Simulation summary

formula; symmetry; system; theory; remark; result; experimental value
TiAg2Al4; R-3m; -; PBEsol+DMFT; -; computed band gap 0.0 eV; -
Ba2LuWO6; P4/mmm; P4/mmm order with 67% unlike pairs; SevenNet-0 (machine-learned potential); -; V/N 15 A^3/atom; -
hexaindium heptasulfide (In6S7); P21/m; (001) plane strained biaxially by +1.5%; r2SCAN; -; V/N 24 A^3/atom; unstrained In6S7 (P21/m): volume 22.86 Å³/atom (diffraction)
UCr2; Imma; -; HSE06; -; computed band gap 0.0 eV; -
LiMnSbO; Pmma; -; PBEsol; -; V/N 16 A^3/atom; -
sodium hexafluoroiridate(IV) (Na2IrF6); P-31m; at 10 gigapascals; LDA; doubtful: it relaxed to a cell whose proportions differ from the given one's by over 8%; V/N 11 A^3/atom; -
FeIr2Co; Pmmn; (001) plane strained biaxially by +1%; r2SCAN; -; net spin moment 1.0 Bohr magnetons per atom; -
RbMgCuTe2; I-4m2; -; LDA; doubtful; hole effective mass (harmonic mean over directions) 0.463 m_0; -
VSi; Fm-3m; -; HSE06; doubtful: it includes the strain energy of another functional's geometry; formation enthalpy 0.0 eV atom⁻¹; -
Ti3Pt4Bi4; I-42m; (100) plane strained biaxially by -2%; PBEsol; -; "energy relative to the unstrained structure 7.324 meV/atom; half-trace of the in-plane stress tensor (compression negative) -2.558 GPa"; -
zinc diarsenide (ZnAs2); I4122; -; HSE06; -; computed band gap 1.1 eV; ZnAs2 (P21/c): band gap 0.92 eV
Rb2GeClBr5; I4mm; -; MGGAC; -; computed minimum direct band gap 1.931 eV; -
Ca2CdPBi; Cmc21; -; r2SCAN; -; median energy of optical transitions 3.401 eV; -
ScAuPb5; P4/mmm; -; HSE06; -; density of states within about 0.2 eV of the Fermi energy 0.487 states/eV per atom; -
AlIn2Se3; P1; -; HSE06+D3; -; computed minimum direct band gap 1.825 eV; -
Cu5Li4; I4/mmm; -; GAM; -; V/N 14 A^3/atom; -